Formula; Space group; Case; Method; Remark; Result; experimental value
Sn2Ni3Sb; Cmcm; -; DFT-r2SCAN; -; atomic volume 17.0 Å^3/atom; -
BaFeCoO6; P312; at 1.5 GPa; r²SCAN-L; -; atomic volume 13.2 Å^3/atom; -
WTa4Se10; R3m; -; r²SCAN+rVV10; -; formation energy -0.86 eV/atom; -
AlZnBa2; Imm2; -; DFT-PBEsol; -; average Fermi velocity 3.673 10⁵ m/s; -
CdRbK3P2; R3m; -; M06-SX; -; computed electronic band gap 1.23 eV; -
In2Al3AgSe8; P-4; -; DFT-r2SCAN; -; computed minimum direct energy gap 1.377 eV; -
plutonium(III) oxide; P-3m1; +3.6% axial strain in the [11-20] direction; DFT-r2SCAN; -; atomic volume 14.8 Å^3/atom; unstrained Pu2O3 (P-3m1): volume = 15.21 Å³/atom (diffraction)
Zr3NiO; Cmcm; -3% biaxial strain in the (001) plane; DFT-r2SCAN; -; "lattice parameter a 3.235 Å; b lattice parameter 10.62 Å; c lattice constant 8.995 Å; ρ_calc 7.489 g/cm3; average nearest-neighbor distance ⟨dNN⟩ 2.330 Å; distance from zirconium to the closest atom in its first coordination shell 2.233 Å"; -
ScBr2I; C2/m; -; MACE-MPA-0+D3(BJ) (machine-learned potential); -; atomic volume 33.2 Å^3/atom; -
C6H6IP; P21/m; -2.4% axial strain in the [010] direction; HSE06+D3; -; computed electronic band gap 3.58 eV; -
BiAlCa2O6; R3; -; DFT-PBEsol; -; "ρ_calc 5.742 g/cm3; average nearest-neighbor distance ⟨dNN⟩ 2.016 Å; lattice parameter a 5.536 Å; c lattice constant 13.47 Å; mean distance between the calcium site and the 6 closest atoms 2.424 Å"; -
MnTiS8; P422; -; MACE-MPA-0 (machine-learned potential); -; "C44 8.66 GPa; νH 0.317; longitudinal wave velocity of the polycrystalline aggregate 4.820 km/s; polycrystalline transverse sound velocity 2.496 km/s; Debye temperature ΘD from the average sound velocity 313.8 K"; -
ZnGeIn2O5; P3m1; -; DFT-HSE06; -; electron effective mass 0.25 m_e; -
RhCrV2Ta2; P-1; -; DFT-PBEsol; -; formation energy -0.14 eV/atom; -
Hg4Cd2Se3S3; P1; under biaxial strain of -1% in the (010) plane; DFT-HSE06; -; atomic volume 27.3 Å^3/atom; -
molybdenum diarsenide; C2/m; under biaxial strain of -1% in the (010) plane; PET-MAD-S 1.6 (machine-learned potential); -; atomic volume 17.0 Å^3/atom; unstrained MoAs2 (C2): volume = 16.77 Å³/atom (diffraction)
PdPtCo3; R3m; treated as non-magnetic; DFT-r2SCAN; -; atomic volume 12.3 Å^3/atom; -
C3H6CrN2O6; P21/m; ε_biax = -2.25% in the (001) plane, all other strains zero; DFT-HSE06; -; computed electronic band gap 2.82 eV; -
CH6BF4N3; R3m; at 3 GPa; mTASK; -; computed electronic band gap 7.72 eV; CH6BF4N3 (R3m) at ambient pressure: optical gap = 6.42 eV (UV transmission cut-off edge)
W6Mo2Nb2Ta; Cm; under biaxial strain of -1% in the (100) plane; HSE03; -; computed electronic band gap 0.00 eV; -
MnV2Ti; Fm-3m; -; DFT-r2SCAN; doubtful: a missing or small moment may come from starting with too little spin, or none; atomic volume 13.0 Å^3/atom; -
carbon dioxide; Fm-3m; -; TPSS; -; atomic volume 7.6 Å^3/atom; CO2 (Pa-3): volume = 14.82 Å³/atom (150 K, diffraction)
RuGdNaH6; F-43m; -; SCAN+rVV10; -; magnetic moment per atom 0.78 μ_B/atom; -
Ta3Zr; Fm-3m; fixed TiTa3 cell; DFT-HSE06; -; bulk elastic modulus 212 GPa; -
MoKRbCl4Br2; C2; +1.2% axial strain in the [001] direction; DFT-r2SCAN; -; "maximum spin magnetic moment on a single atom 1.501 μ_B; energy difference ΔE with respect to the unstrained lattice 0.214 meV atom⁻¹; uniaxial normal stress (compression negative) 0.194 GPa"; -
copper(II) hexafluorozirconate; P-3; -; mBEEF; -; computed electronic band gap 0.00 eV; -
SnHgCu4; C2/m; -; DFT-r2SCAN; -; electronic DOS in a window of about ±0.2 eV centered on the Fermi energy 0.249 states/eV per atom; -
Pt2Ge3Se5; R-3m; at 6 GPa; v2-sregTM; doubtful; electronic DOS in a window of about ±0.2 eV centered on the Fermi energy 0.404 states/eV per atom; -
B3 magnesium selenide; -; -; DFT-PBEsol; -; "modulus of rigidity (Hill average) 15.07 GPa; Hill-averaged Young's modulus 40.93 GPa; C11 59.12 GPa; C12 42.46 GPa; C44 22.40 GPa"; -
CsICl6; R-3; ε_biax = -4.5% in the (0001) plane, all other strains zero; PBEsol+D3(BJ); -; "energy difference ΔE with respect to the unstrained lattice 20.68 meV atom⁻¹; average in-plane stress (tensile positive) -3.208 GPa"; -
Al2CdZr; P4/mmm; -; HSEsol+SOC; -; computed electronic band gap 0.00 eV; -
Sn2Au5Cu5; P2; at 7.5 GPa; HSEsol; -; computed electronic band gap 0.00 eV; -